Simulation summary

## trigonal Ca3I8Sn (#156), (0001) biaxial strain, ε = +1%
HSE06@PBE results
calculated direct gap Eg,dir: 2.821 eV

## HgZnS2 (P63mc)
GGA-PBEsol results
calculated direct gap Eg,dir: 0.390 eV

## hexagonal HfS2 (#186)
GLLB-SC results
effective mass of electrons: 0.68 m₀

## tetragonal Al8GdTc4 (#139)
PBE+U results
max. atomic spin moment ms: 6.920 μ_B

## monoclinic AlN5Sc3Y (#8), (010) biaxial strain, ε = +0.5%
SCAN results
total energy per atom referenced to zero strain: 0.622 meV/atom
mean in-plane normal stress in the tension-positive convention: 1.750 GPa

## AuCuSn2 (C2/m), -1% uniaxial strain along [001]
GGA-PBE results
remark: doubtful
total energy per atom referenced to zero strain: 0.901 meV/atom

## stannite-type Cu2FeSe4Sn
GGA-PBEsol results
a-axis lattice constant: 5.665 Å
lattice parameter c: 11.08 Å
ρ: 5.770 g/cm³
mean nearest-neighbour (NN) spacing: 2.400 Å
shortest Se nearest-neighbour distance: 2.360 Å
d_max from Se to its first coordination shell: 2.640 Å
experimental value: a = 5.704 Å (tetragonal), density = 5.6 g/cm³ (tetragonal)

## L12 CuPt3
DFT-LDA results
mean density of states in a window of roughly ±0.2 eV centred on EF: 0.772 states/eV per atom

## GdPt3 (Pm-3m)
DFT-LDA results
magnetization M: 1.76 μB/atom

## monoclinic Fe3NiP4 (#6)
DFT-LDA results
formation energy per atom: -0.70 eV/atom

## Mg5Se2Te3 (Cm)
GGA-PBEsol results
V/N: 30.3 Å³ per atom

## wurtzite InSb (#186), starting from the wurtzite structure
GGA-PBE results
V/N: 36.5 Å³ per atom
experimental value: InSb (F-43m): volume = 34.12 Å³/atom (diffraction)

## CsRb (P4/mmm), +3% biaxial strain in the (100) plane
r²SCAN results
mean density of states in a window of roughly ±0.2 eV centred on EF: 0.896 states/eV per atom
avg. Fermi velocity vF: 5.143 10⁵ m/s

## GeSiO4 (Cmmm)
GGA-PBEsol results
V/N: 8.7 Å³ per atom

## monoclinic K2NbO6Sb (#6), shear strain of +1.5% between the [100] and [010] directions
r²SCAN+rVV10 results
effective mass of electrons: 0.27 m₀

## trigonal AlGa3In2P6 (#156)
GGA-PBE results
V/N: 22.7 Å³ per atom

## InAlO3 (P63/mmc), at 6 GPa
GGA-PBE results
a-axis lattice constant: 3.252 Å
lattice parameter c: 11.91 Å
ρ: 5.778 g/cm³
mean nearest-neighbour (NN) spacing: 1.938 Å
shortest In nearest-neighbour distance: 2.176 Å
d_max from In to its first coordination shell: 2.176 Å

## β-N4Si3 (#176), (11-20) biaxial strain, ε = +1%
PET-OMAD-S+D3(BJ) (machine-learned potential) results
total energy per atom referenced to zero strain: 2.860 meV/atom
mean in-plane normal stress in the tension-positive convention: 4.393 GPa

## tetragonal Pt2Si (#139), (001) biaxial strain, ε = -1%
PET-OMAD-S (machine-learned potential) results
lowest Γ-point phonon frequency excluding acoustic modes (imaginary reported as negative): 148.8 cm⁻¹

## triclinic GeO8Si2Ti (#2)
GGA-PBEsol results
transverse acoustic velocity vT in polycrystalline form: 5.706 km s⁻¹
Debye temperature (elastic): 911.6 K

## PdCo2 (P-3m1)
r²SCAN results
remark: doubtful: it includes the strain energy of another functional's geometry
formation energy per atom: 0.07 eV/atom

## rhombohedral CNNbTa (#160)
GGA-PBE results
formation energy per atom: -0.84 eV/atom

## rhombohedral CdMg2O4Zn (#166)
GGA-PBEsol results
V/N: 10.3 Å³ per atom

## cubic Ge3V (#223), uniaxially strained by +1.6% along [111]
SCAN results
remark: doubtful
V/N: 16.2 Å³ per atom